First-principles data

tetragonal KAu2P2 in I4/mmm, No. 139 was studied in rVV10, where its electronic density of states near the Fermi level (within about 0.2 eV) equals 0.250 states/eV per atom.
Within DFT-HSE06, La3Tl2Ga in P-3m1 is found to have an electronic density of states near the Fermi level (within about 0.2 eV) of 0.421 states/eV per atom, a VRH shear modulus G of 22.74 GPa, a Young's modulus E in the Hill approximation of 59.62 GPa, a stiffness matrix element C11 of 92.15 GPa, a stiffness matrix element C12 of 38.36 GPa and a stiffness matrix element C13 of 27.40 GPa.
Within DFT-HSE06, La3FeBi in R3m (+2% biaxial strain in the (0001) plane) is found to have an electronic density of states near the Fermi level (within about 0.2 eV) of 0.681 states/eV per atom, an E_strain of 7.891 meV per atom and an average in-plane stress (tensile positive) of 2.032 GPa.
Within r2SCAN+D3(BJ), hexagonal LuAuSi in P63/mmc, No. 194 (remark: doubtful) is found to have an electronic density of states near the Fermi level (within about 0.2 eV) of 0.305 states/eV per atom.
Within DFT-HSE06, Ba2Au in Cmce is found to have an electronic density of states near the Fermi level (within about 0.2 eV) of 0.850 states/eV per atom.
Zn5Ag in P4/mmm (on the lattice of Au5Ag) was studied in SCAN, where its electronic density of states near the Fermi level (within about 0.2 eV) equals 0.326 states/eV per atom.
Within DFT-r2SCAN, Ni2AuGa in P4/mmm (-1.2% biaxial strain in the (001) plane) is found to have an electronic density of states near the Fermi level (within about 0.2 eV) of 0.472 states/eV per atom, an avg. Fermi velocity vF of 2.034 10⁵ m/s, an E_strain of 2.306 meV per atom and an average in-plane stress (tensile positive) of -2.387 GPa.
cubic TiPdNiSn in F-43m, No. 216 was studied in LDA (VWN), where its electronic density of states near the Fermi level (within about 0.2 eV) equals 0.662 states/eV per atom and its avg. Fermi velocity vF equals 3.211 10⁵ m/s.
orthorhombic iron monoaluminide in Imma, No. 74 (under an applied pressure of 6 GPa) was studied in r2SCAN+SOC (remark: doubtful: the cells may differ in a second way, such as a distortion that only some of them made, so their differences needn't come from the stated change), where its electronic density of states near the Fermi level (within about 0.2 eV) equals 0.706 states/eV per atom, its largest local magnetic moment (spin contribution) equals 2.273 μB and its maximum magnitude of the site-projected orbital moment equals 0.059 μB. Experimentally, FeAl (Pm-3m) at ambient pressure has an ordered moment of 0 μB (for Fe).
CdPd5As in P4/mmm was studied in optB86b-vdW, where its electronic density of states near the Fermi level (within about 0.2 eV) equals 0.368 states/eV per atom.
trigonal Hf3S5Te in P3m1, No. 156 was studied in r2SCAN+rVV10, where its electronic density of states near the Fermi level (within about 0.2 eV) equals 0.193 states/eV per atom.
A15 V3Sn in Pm-3n, No. 223 (ε_biax = +1% in the (001) plane, all other strains zero) was studied in MS1, where its electronic density of states near the Fermi level (within about 0.2 eV) equals 1.399 states/eV per atom, its E_strain equals 3.520 meV per atom and its average in-plane stress (tensile positive) equals 4.214 GPa.
tetragonal Hf6Ga2C in P4/mmm, No. 123 was studied in DFT-r2SCAN, where its electronic density of states near the Fermi level (within about 0.2 eV) equals 0.729 states/eV per atom.
Within DFT-PBEsol, tetragonal cupric oxide in P42/mmc, No. 131 (keeping the PdO lattice) is found to have an electronic density of states near the Fermi level (within about 0.2 eV) of 0.589 states/eV per atom and an avg. Fermi velocity vF of 2.808 10⁵ m/s.
Within DFT-r2SCAN, trigonal Co2AlSi2 in P-3m1, No. 164 is found to have an electronic density of states near the Fermi level (within about 0.2 eV) of 0.284 states/eV per atom, a VRH shear modulus G of 113.5 GPa, a Young's modulus E in the Hill approximation of 285.9 GPa, a stiffness matrix element C11 of 347.7 GPa, a stiffness matrix element C12 of 100.0 GPa and a stiffness matrix element C13 of 112.7 GPa.
Within DFT-r2SCAN, trigonal RhPtNiAl3 in P3m1, No. 156 (-1.5% isotropic strain within the (0001) plane) is found to have an electronic density of states near the Fermi level (within about 0.2 eV) of 0.489 states/eV per atom, a direction-averaged Drude plasma frequency of 6.329 eV, a ħω_p,ab of 6.290 eV, an unscreened plasma frequency along c of 6.408 eV, a direction-averaged ρλ of 8.785 10⁻¹⁶ Ω m² and a resistivity–mean free path product in the basal plane of 8.968 10⁻¹⁶ Ω m².
orthorhombic MoCo2 in Cmcm, No. 63 (under an applied pressure of 10 GPa) was studied in r2SCAN+rVV10+SOC, where its electronic density of states near the Fermi level (within about 0.2 eV) equals 0.969 states/eV per atom.
tetragonal LaV2Si2C in P4/mmm, No. 123 (keeping the LaMo2Si2C lattice) was studied in rVV10, where its electronic density of states near the Fermi level (within about 0.2 eV) equals 0.778 states/eV per atom.
Within DFT (LDA), rhombohedral BaPtSn2 in R-3m, No. 166 is found to have an electronic density of states near the Fermi level (within about 0.2 eV) of 0.380 states/eV per atom and an avg. Fermi velocity vF of 6.685 10⁵ m/s.
tetragonal MgPtCu2 in P4/mmm, No. 123 was studied in DFT-r2SCAN, where its electronic density of states near the Fermi level (within about 0.2 eV) equals 0.208 states/eV per atom, its avg. Fermi velocity vF equals 8.753 10⁵ m/s, its direction-averaged Drude plasma frequency equals 6.048 eV, its ħω_p,ab equals 6.456 eV, its unscreened plasma frequency along c equals 5.136 eV and its direction-averaged ρλ equals 13.70 10⁻¹⁶ Ω m².
Within r2SCAN+SOC, orthorhombic SrAlZn2Ga in Imm2, No. 44 is found to have an electronic density of states near the Fermi level (within about 0.2 eV) of 0.313 states/eV per atom.
trigonal InCdVBr6 in P312, No. 149 (keeping the InMnVBr6 lattice) was studied in DFT-HSE06, where its electronic density of states near the Fermi level (within about 0.2 eV) equals 0.092 states/eV per atom, its near-EF spin polarization equals -70.10 % and its largest local magnetic moment (spin contribution) equals 2.627 μB.
tetragonal Sc2RuIn in P4/mmm, No. 123 (under an applied pressure of 1.5 GPa) was studied in mBEEF, where its electronic density of states near the Fermi level (within about 0.2 eV) equals 0.346 states/eV per atom and its avg. Fermi velocity vF equals 5.679 10⁵ m/s.
orthorhombic Sr2IrRuFe2Pb4 in C222, No. 21 was studied in HSEsol, where its electronic density of states near the Fermi level (within about 0.2 eV) equals 0.301 states/eV per atom, its near-EF spin polarization equals 42.29 % and its largest local magnetic moment (spin contribution) equals 3.298 μB.